VBaRbO<sub>3</sub> (Cmce) by r2SCAN → calculated band gap on the k-point mesh, which may exceed the true gap (0 if below 0.1 eV) 1.23 eV
rock salt TiN, +2% biaxial strain in the (001) plane, other dimensions held by PET-OMAD-S (machine-learned potential) → energy difference ΔE with respect to the unstrained lattice 15.67 meV per atom, average of the two in-plane principal stresses (tension taken as positive) 12.62 GPa
half-Heusler TiPtGe (F-43m), +2.4% uniaxial strain along [001] by PET-OMAD-S (machine-learned potential) → atomic volume 17.4 A^3/atom
SnCdSe<sub>2</sub> (P-6m2), on the lattice of CdSnS2 by LDA → calculated bandgap energy 0.00 eV
GePb2C2 (R3m) by LDA → formation enthalpy 0.86 eV per atom
TaHfSr<sub>2</sub>O<sub>6</sub> (P4/mmm), +4.5% shear strain between [001] and [110] by PBE → D(E) averaged from about 0.2 eV below to about 0.2 eV above E<sub>F</sub> 0.209 states/eV per atom, energy difference ΔE with respect to the unstrained lattice 5.256 meV per atom, σ<sub>shear</sub> 2.727 GPa
hexagonal Li3P (P63/mmc), +3% biaxial strain in the (0001) plane by r2SCAN → atomic volume 15.5 A^3/atom; vs experiment: unstrained Li3P (P63/mmc): volume = 14.63 Å³/atom (167 K, diffraction)
Co3Ni2Si10 (Immm), -1.5% biaxial strain in the (001) plane by PBEsol → lattice parameter along the a axis 3.707 Å, unit-cell edge length b 5.253 Å, cell parameter along the c axis 19.06 Å, density ρ 5.146 g cm⁻³, average nearest-neighbor distance 2.280 Å, minimum first-shell coordination distance d<sub>min</sub> of Co 2.270 Å
ZrHfSe<sub>2</sub>Te<sub>2</sub>, 2D form, +1.5% uniaxial strain along a shortest lattice vector by PBEsol → work function 5.04 eV
NiSi (Cmmm), on the lattice of TiSi by PBEsol (remark: without LO-TO splitting) → highest-frequency Γ mode without LO–TO splitting 69 cm⁻¹; vs experiment: NiSi (Pnma): highest zone-centre phonon = 398 cm⁻¹ (film, Raman scattering at room temperature)
hexagonal Gd<sub>2</sub>O<sub>3</sub> (P-3m1), +0.5% biaxial strain in the (0001) plane by SevenNet-l3i5 (machine-learned potential) → energy difference ΔE with respect to the unstrained lattice 0.584 meV per atom, average of the two in-plane principal stresses (tension taken as positive) 1.268 GPa
NbSSe (P-6m2), P-6m2 order with 5% unlike pairs by PBE+D3(BJ) (remark: doubtful) → D(E) averaged from about 0.4 eV below to about 0.4 eV above E<sub>F</sub> 0.696 states/eV per atom